DFT results

According to HSE06, BGSe in Pc, #7 has a cell length a of 7.701 Å, a unit cell dimension b of 6.605 Å, a lattice constant c of 14.962 Å and an interaxial angle β of 120.80 °. Measurements on it find a = 7.625, b = 6.511, c = 14.702 Å (X-ray diffraction, on the paper's own axes).